DFT results

BeO (space group P63/m)
functional: r²SCAN
B_0: 181 GPa
experimental value: BeO (wurtzite, P63mc): bulk modulus = 220.1 GPa

Na2HTeSO5F3 (space group P21/c)
functional: r²SCAN
B_0: 34 GPa

LaYGa (space group Pnma)
functional: r²SCAN
B_0: 51 GPa

cesium gallium selenide Cs4Ga2Se5 (space group P-1, No. 2)
functional: r2SCAN+rVV10
B_0: 16 GPa

magnesium manganese sulfide Mg3Mn4S8 (space group C2/m, No. 12)
functional: r²SCAN
B_0: 71 GPa

K2NiF4-type Ca2SiO4
functional: r²SCAN
B_0: 172 GPa
experimental value: Ca2SiO4 (P21/c): bulk modulus = 103 GPa (powder)

intermetallic Y2ZnAl3 (space group Fmmm, No. 69)
functional: r²SCAN
B_0: 76 GPa

Mg2Pd2Zn3 (space group C2/m)
functional: r²SCAN
B_0: 101 GPa

β-PrZnPO (space group R-3m)
functional: r²SCAN
B_0: 103 GPa

calcium tin telluride CaSn2Te4 (space group Cmcm, No. 63)
functional: r2SCAN+rVV10
B_0: 39 GPa

LaRu2Al2B (space group P4/mmm)
functional: r²SCAN
B_0: 139 GPa

C30H22Br8Cd2N4O12 (space group P-1, No. 2)
functional: r2SCAN+rVV10
B_0: 21 GPa

La3AsPO (space group P21/m, No. 11)
functional: r2SCAN+rVV10
B_0: 62 GPa

barium zinc gallium germanide Ba2ZnGa3Ge4 (space group P-4m2, No. 115)
functional: r²SCAN
B_0: 57 GPa

C6H15NO2 (space group P-1, No. 2)
functional: r2SCAN+rVV10
B_0: 12 GPa

ScHf2Fe4Si4 (space group C2/m)
functional: r²SCAN
B_0: 146 GPa